Calculated properties

NiCd3 (Pm-3m), on the lattice of PdCd3 by DFT-r2SCAN => net magnetization 0.00 μB per atom
MnRbH3 (Pm-3m) by DFT-PBEsol => calculated band gap 1.15 eV
ZnPdSc (Cmcm) by DFT-PBEsol => average DOS within approximately ±0.2 eV of the Fermi level 0.593 states/eV per atom
Ru2AsS (Pmm2), at 5 GPa by DFT-r2SCAN => average DOS within approximately ±0.2 eV of the Fermi level 0.463 states/eV per atom, average vF 4.039 10⁵ m/s
MoS2, sheet, +1.5% uniaxial strain in its plane, at right angles to a shortest lattice vector, other dimensions held by non-SCC DFTB+LJ (tight binding) (remark: without LO-TO splitting) => highest optical phonon frequency at Γ 720 cm⁻¹
AlGa2NAs2 (P3m1) by PBEsol+D3(BJ) => average DOS within approximately ±0.2 eV of the Fermi level 0.106 states/eV per atom
BaPd2Sb2 (P4/mmm) by DFT-r2SCAN (remark: without LO-TO splitting) => highest optical phonon frequency at Γ 184 cm⁻¹
cubic barium titanium oxide, uniaxial [110] strain of -2.4% by DFT-r2SCAN => ΔE vs. the undeformed cell 7.199 meV per atom, uniaxial stress (tension positive) -7.638 GPa
Lu3La3Ga2O10 (Fmm2), on the lattice of Eu3La3Ga2O10 by DFT-HSE06 => calculated minimum direct band gap 1.689 eV
TiIrO4 (Cmmm), +1.8% shear strain between [010] and [100] by DFT-PBE => average DOS within approximately ±0.2 eV of the Fermi level 0.393 states/eV per atom, ΔE vs. the undeformed cell 0.402 meV per atom, σ_shear 0.647 GPa
AgCo6 (P-3m1) by DFT (LDA) => average DOS within approximately ±0.4 eV of the Fermi level 1.006 states/eV per atom, spin polarization near the Fermi level -38.35 %, largest on-site spin moment 1.621 Bohr magnetons
zinc(II) oxide by PBEsol+D3 => average volume per atom 11.7 Å^3/atom; vs observed: volume 11.90 Å³/atom (293 K, diffraction)
PbSi3Ge4 (P3m1), -4.5% biaxial strain in the (0001) plane, other dimensions held by DFT-PBEsol => average DOS within approximately ±0.4 eV of the Fermi level 0.198 states/eV per atom, mean in-plane normal stress in the tension-positive convention -8.817 GPa
GaAlSc2N4 (P-1), P-1 configuration, 80% heteroatomic pairs by DFT-PBEsol => harmonic mean of the directional hole effective masses 0.398 m_0
Nb2SiC (P4/mmm), biaxial ε∥ = -1%, (001) plane by MACE-MPA-0 (machine-learned potential) => ΔE vs. the undeformed cell 4.769 meV per atom, mean in-plane normal stress in the tension-positive convention -5.625 GPa
K4GaTaCl12 (R-3m) by DFT-PBEsol => average volume per atom 27.0 Å^3/atom